Computed values

Compound, Space group, System, Theory, Remark, Result, experiment
BeZnSnSiAs4, I-4, -, MACE-MPA-0 (machine-learned potential), -, isotropic shear modulus μ (Hill approximation) 31.65 GPa; Young's modulus (Voigt–Reuss–Hill average) 82.23 GPa; elastic tensor component C11 94.95 GPa; elastic tensor component C12 51.87 GPa; elastic tensor component C13 54.54 GPa; elastic tensor component C33 103.4 GPa, -
NaCl-type BaTe, -, under an applied pressure of 2 GPa, PBEsol, -, "lattice thermal conductivity at 300 K, averaged over x, y and z 11.12 W/mK; Tr(κL)/3 at 300 K with zero isotopic mass variance 11.41 W/mK", -
ScNbP2, R3m, -, SCAN, -, ΔHf -1.34 eV/atom, -
Tl2SnTe, I-42d, -, HSE06, -, theoretical band-gap energy 0.00 eV, -
CuCNS, P63mc, +3.6% shear strain between [0001] and [1-100], PBEsol, without LO-TO splitting, highest phonon wavenumber at q = 0 (without LO–TO splitting) 2166 cm^-1, "unstrained CuCNS (3-layer polytype, R3m): highest zone-centre phonon 2173 cm⁻¹ (powder, Raman)"
Sc2InGaO6, P-3m1, -, r2SCAN, -, V/N 12.3 Å³ per atom, -
Pb2CdO2I2, C2/m, -, rVV10, -, theoretical smallest valence-to-conduction band gap at the same k-point 2.308 eV, -
PdPt5Ag2, P2/m, -, LDA, -, theoretical band-gap energy 0.00 eV, -
Sr2ZrFeO6, Fm-3m, -, LDA+U, -, D(E) averaged from about 0.2 eV below to about 0.2 eV above EF 0.139 states/eV per atom; spin polarization ratio near the Fermi energy 99.71 %; largest local magnetic moment (spin contribution) 3.730 μB, -
CuMg2As2O8, P-1, -, TPSSh, -, magnetic moment per atom 0.08 Bohr magnetons per atom, -
In2Ga5N7, I-4m2, -, r2SCAN, without LO-TO splitting, highest phonon wavenumber at q = 0 (without LO–TO splitting) 688 cm^-1, -
CaZrP2, R-3m, -, PBEsol, -, D(E) averaged from about 0.2 eV below to about 0.2 eV above EF 0.162 states/eV per atom; average band velocity magnitude at EF 6.068 10⁵ m/s; isotropic shear modulus μ (Hill approximation) 55.80 GPa; Young's modulus (Voigt–Reuss–Hill average) 137.9 GPa; elastic tensor component C11 159.5 GPa; elastic tensor component C12 42.98 GPa, -